Simulation summary

| formula | symmetry | system | functional | remark | result | lab value |
|---|---|---|---|---|---|---|
| Sn7Ge7Si2 | P3m1, trigonal | biaxial ε∥ = -3%, (10-10) plane | r²SCAN | - | lattice parameter c 27.18 angstrom; crystallographic density Dx 5.487 g/cc; mean distance to the closest neighbouring atom 2.509 angstrom; smallest first-neighbour distance of silicon 2.352 angstrom; d_max from Si to its first coordination shell 2.598 angstrom; strain component in the direction normal to (10-10) 1.714 % | - |
| Nb2Co3 | I4/mmm, tetragonal | - | r²SCAN | doubtful: a missing or small moment may come from starting with too little spin, or none | density of electronic states g(E) within roughly 0.2 eV on either side of the Fermi level 0.851 states/eV per atom | - |
| Sr2MnF6 | Cmce, orthorhombic | cell parameters taken from Sr2CuF6 | HSE06 | - | calculated band-gap energy 5.14 eV | - |
| GaBi | P2/m | - | mBEEF | - | volume per atom 25.3 Å³ per atom | - |
| InSe | C2/m | -2% uniaxial strain along [100] | HSE06+D3 | - | volume per atom 28.8 Å³ per atom | - |
| FeCuGa2 | P4/mmm | +2.4% uniaxial strain along [001], other dimensions held | PBEsol | - | atomic orbital magnetic moment (most magnetic element) 0.078 μ_B; strain energy per atom 3.379 meV/atom; σ_uniaxial (tensile > 0) 3.873 GPa | - |
| AlNbCN | P4/mmm, tetragonal | - | PET-OMat-S (machine-learned potential) | - | isotropic shear modulus μ (Hill approximation) 125.5 GPa; E_VRH 321.4 GPa; elastic stiffness constant C11 471.2 GPa; elastic stiffness constant C12 110.5 GPa; elastic stiffness constant C13 158.4 GPa; elastic stiffness constant C33 397.1 GPa | - |
| ZrTeS4 | P2/m, monoclinic | - | r²SCAN+D3(BJ) | doubtful | electron band mass 0.51 m₀ | - |
| ZrTi5S8 | Cmmm, orthorhombic | - | MACE-MPA-0 (machine-learned potential) | - | lowest zone-centre optic mode frequency (negative when imaginary) -60.95 cm-1 | - |
| In2Al2NSb3 | Pmm2, orthorhombic | - | PBEsol | - | calculated band-gap energy 0.00 eV | - |
| Ag2CuNTe4 | I-4, tetragonal | - | r²SCAN | - | formation energy 0.31 eV atom⁻¹ | - |
| Co4PdPt3 | Cm, monoclinic | +2.25% shear, axes [100] and [010] | SOGGA | - | density of electronic states g(E) within roughly 0.2 eV on either side of the Fermi level 0.941 states/eV per atom; spin polarisation near the Fermi level -69.61 %; maximum local spin moment 1.917 μ_B | - |
| WPt4 | I4/m | +1.2% biaxial strain in the (110) plane | PBEsol | - | volume per atom 15.2 Å³ per atom | - |
| In2Ga2AlSb5 | C2, monoclinic | - | r²SCAN | - | electron band mass 0.03 m₀ | - |
| C20H12Cl2N4O4 | Cc, monoclinic | - | DSH | - | calculated minimum direct energy gap 3.704 eV | - |
| VCdI4 | C2/m, monoclinic | - | rev-vdW-DF2 | - | volume per atom 33.9 Å³ per atom | - |
| Zr7TaSi8 | Cm | - | PBEsol | - | formation energy -0.96 eV atom⁻¹ | - |
| Sb2AsS2 | C2/m, monoclinic | biaxial ε∥ = +1.5%, (100) plane | MN12-SX | - | calculated minimum direct energy gap 1.071 eV | - |
| ZrTa2Fe3 | P4/mmm, tetragonal | (100)-layered antiferromagnetic order | LDA | - | magnetic moment per atom 0.00 μB per atom | - |
| Ti3Ag3Au | Cmmm | -1.6% biaxial strain in the (010) plane | r²SCAN | - | density of electronic states g(E) within roughly 0.4 eV on either side of the Fermi level 0.511 states/eV per atom; spin polarisation near the Fermi level 9.34 %; maximum local spin moment 0.824 μ_B; average in-plane normal stress (+ tensile, − compressive) -2.187 GPa | - |
| SrPbSSe | R3m | - | r²SCAN | - | electron band mass 0.26 m₀ | - |
| PtSbS | P2_13, cubic | - | LDA | - | calculated band-gap energy 0.00 eV | band gap = 0 eV (a metal, no gap) |
| CdI2-type vanadium(IV) telluride | - | (0001)-layered antiferromagnetic order | rev-vdW-DF2 | - | magnetic moment per atom 0.00 μB per atom | - |
| YInIr2O7 | Imma, orthorhombic | - | r²SCAN | - | formation energy -1.81 eV atom⁻¹ | - |